r2SCAN run on LiHf2N3 (C2/m), (10-1) surface finished: surface energy = 1.3 J/m2
DD-RSH-CAM with spin-orbit coupling run on CaGeN2 (I-42d) finished: calculated band gap = 4.4 eV
HSE06 run on Ba₃NaS₄SiSr (I4̄) finished: calculated least direct gap = 2.14 eV, calculated band gap with spin-orbit coupling = 2.06 eV
r2SCAN run on SiTc₃ (C2/m) finished: net magnetic moment = 0.0 μB/atom
r2SCAN run on O₅SiSr₃ (P6₃mc) finished: volume = 16 Å³/atom; vs expt.: O5SiSr3 (P4/ncc): volume = 14.44 Å³/atom (diffraction)
r2SCAN+rVV10 run on NiO₃Sr₂ (Immm) finished: calculated band gap = 0.3 eV
r2SCAN run on Ba₂Bi₂Gd₅Te₅ (I4/mmm) finished: shear modulus = 27 GPa, Young's modulus = 68 GPa
the study of adsorption in HSE06 (starting from r2SCAN's structures) run on Sc12Hf11WN24 (P-3m1), (01-12) surface finished: adsorption energy of H by HSE06 = -0.92 eV, adsorption energy of N by HSE06 = -0.85 eV, adsorption energy of H less that of N by HSE06 = -0.07 eV
r2SCAN run on Fe₇PdRuV (P4mm) finished: volume = 12 Å³/atom
r2SCAN run on ordered Cs₀.₂₅K₀.₂₅Li₀.₅MnAs (P4mm) finished: shear modulus = 18 GPa, Young's modulus = 42 GPa
r2SCAN+rVV10 run on AlGaInPt₂ (P3m1) finished: formation energy = -0.7 eV/atom
r2SCAN+rVV10 run on AcGaN₃Y (C2/c) finished: calculated band gap = 2.2 eV
vdW-DF-cx run on HfTe₃ (P2₁/m), (001) surface plane finished: surface energy = 0.2 J/m2
HSE06 run on Bi₂O₈ScY (P2/c) finished: calculated band gap = 2.6 eV
DD-r2SCANH with spin-orbit coupling run on LuCuSe2 (P3m1) finished: calculated band gap = 2.1 eV
r2SCAN+rVV10 run on CsLi2TlTiO4 (P1) finished: volume = 16 Å³/atom